DFT results

CrMo3O12 (Pm), -1% uniaxial strain along [010] | rVV10 | longest O–X distance (X = first-shell neighbor): 1.937 Å | mean lateral strain ε_lat: 0.544 %
3R-MoSSe, [11-20] axis strained uniaxially by +2% | PBE+D3(BJ) | atomic volume: 18.5 Å^3/atom
Au7 In1 O4 (C2/m) | MACE-MPA-0 (machine-learned potential) (remark: doubtful: it relaxed to a cell whose proportions differ from the given one's by over 8%) | atomic volume: 18.9 Å^3/atom
Al2 Ta1 Ti1 (Amm2), (010) biaxial strain, ε = +1% | PET-MAD-S 1.6 (machine-learned potential) | E_strained − E_unstrained: 2.598 meV/atom | direction-averaged in-plane stress σip (positive for tension): 2.472 GPa
La1 Lu1 O6 Sc2 (P-3m1) | DFT-HSE06 | calculated Eg: 4.85 eV
Al1 Ga1 In2 P4 (P1), ordering with Cm symmetry, 54% of pairs unlike | GFN1-xTB (tight binding) | atomic volume: 23.9 Å^3/atom
LiBeAs (P4/nmm), +2% uniaxial strain along [100] | DFT (LDA) | atomic volume: 13.9 Å^3/atom [observed: unstrained LiBeAs (P4/nmm): volume = 14.57 Å³/atom (diffraction)]
FeZn13 (C2/m), -1% biaxial strain in the (001) plane | DFT-PBE | electronic density of states near the Fermi level (within about 0.4 eV): 0.310 states/eV per atom | spin polarization around the Fermi energy: -14.56 % | largest on-site spin moment: 0.813 Bohr magnetons | direction-averaged in-plane stress σip (positive for tension): -1.544 GPa
MgCd2BeS4 (P3m1) | DFT-r2SCAN | ΔHf: -1.01 eV/atom
Co1 Cu1 N4 Sr4 (C2/m), +1% equibiaxial strain in (001), other strain components zero | DFT-r2SCAN | mean nearest-neighbour distance: 2.098 Å | shortest center-to-vertex distance in the Co coordination polyhedron: 1.672 Å | longest Co–X distance (X = first-shell neighbor): 1.672 Å
wurtzite GaP (P63mc), +3% biaxial strain in the (11-20) plane | DFT-PBEsol (remark: without LO-TO splitting) | highest Γ-point phonon frequency: 344 cm⁻¹ [observed: unstrained GaP (F-43m): highest zone-centre phonon = 364.8 cm⁻¹ (far-infrared ellipsometry)]
Al1 As2 In2 Sb1 (Imm2), [001] axis strained uniaxially by +2.4% | DFT-r2SCAN | longest Al–X distance (X = first-shell neighbor): 2.662 Å | mean lateral strain ε_lat: -0.788 %
HfPtS2Se2 (C2/m) | PBE+D3(BJ) (remark: doubtful: the gap is so narrow that the bands may be crossed or inverted) | calculated direct band gap: 0.593 eV
As2 C1 Ca3 Ti1 (P-6m2) | SevenNet-l3i5 (machine-learned potential) (remark: not the ground state) | modulus of rigidity (Hill average): 13.77 GPa | VRH-averaged elastic modulus E: 38.58 GPa | elastic stiffness constant C11: 76.04 GPa | elastic stiffness constant C12: 67.87 GPa | elastic stiffness constant C13: 45.20 GPa | elastic stiffness constant C33: 115.2 GPa
TaMoN2 (P-6m2) | DFT-PBEsol | ΔHf: -0.73 eV/atom
Ga4Cl7 (R-3m), at 4 GPa | DFT-PBEsol | atomic volume: 21.9 Å^3/atom
Al2 O4 Zn1, atomically thin sheet | DFT-PBEsol | mean nearest-neighbour distance: 1.813 Å | separation of the outermost nuclei along the surface normal: 6.956 Å | unit cell dimension a: 3.048 Å | average first-shell bond length around the O site: 1.889 Å
Ge1 Sb4 Sn1 Te8, atomically thin sheet, uniaxial strain εxx = +2%, x ∥ shortest lattice vector | DFT-PBEsol | CBM depth below vacuum: 4.38 eV
Ag1 Ga2 Li1 Si2 (P-3m1), P = 6 GPa | DFT-PBE | volume change: -10.29 %
Cu2 Ga1 O4 Sc1 (P-3m1), (0001) biaxial strain, ε = -3% | PBEsol+U | conduction-band effective mass: 0.43 m_0
Se3 Te1 W2 (P-6m2), ordering with P3m1 symmetry, 15% of pairs unlike | PBE+D3(BJ) | ΔHf: -0.42 eV/atom
Hf1 O9 Pb3 Ti2 (Cmmm) | DFT-r2SCAN (remark: doubtful) | conduction-band effective mass: 0.79 m_0
TiSn3S8 (R-3m) | DFT (LDA) (remark: doubtful) | hole eff. mass (directional harmonic avg.): 0.871 m_0
Ag (P6/mmm) | DFT-PBEsol | atomic volume: 17.0 Å^3/atom [observed: Ag (Fm-3m): volume = 17.05 Å³/atom (293 K, diffraction)]
Ba6 Ga1 N5 (P63/mcm) | MACE-MPA-0 (machine-learned potential) | atomic volume: 25.4 Å^3/atom
Mo3WTe8 (Imm2), +1% biaxial strain in the (010) plane | r2SCAN+rVV10 | hole eff. mass (directional harmonic avg.): 1.254 m_0 | E_strained − E_unstrained: 2.316 meV/atom | direction-averaged in-plane stress σip (positive for tension): 1.515 GPa
TiTaC2 (P63mc) | DFT-PBEsol | ΔHf: -0.24 eV/atom
Au1 Li2 Sb1 (F-43m), [111] axis strained uniaxially by +0.8% | DFT-PBEsol | electronic density of states near the Fermi level (within about 0.2 eV): 0.082 states/eV per atom | E_strained − E_unstrained: 0.347 meV/atom | uniaxial stress (+ tensile, − compressive): 0.933 GPa
Co1 Fe2 Pt1 (Pmmm) | revPBE | net magnetic moment μ: 1.82 μ_B/atom
Al5 Rh2 Ru3 (P4/mmm), (100) biaxial strain, ε = +1% | SevenNet-0 (machine-learned potential) | E_strained − E_unstrained: 2.048 meV/atom | direction-averaged in-plane stress σip (positive for tension): 2.293 GPa
Hf1 Nb1 O4 (P21/m) | DFT-PBE (remark: doubtful: it includes the strain energy of another functional's geometry) | ΔHf: -2.95 eV/atom
Ag1 Au2 Sn2 (P3m1), lattice parameters set to Pd2AgSn2 values | DFT-PBEsol | mean nearest-neighbour distance: 2.651 Å | average nearest-neighbor distance at the 11-coordinate Au site: 2.882 Å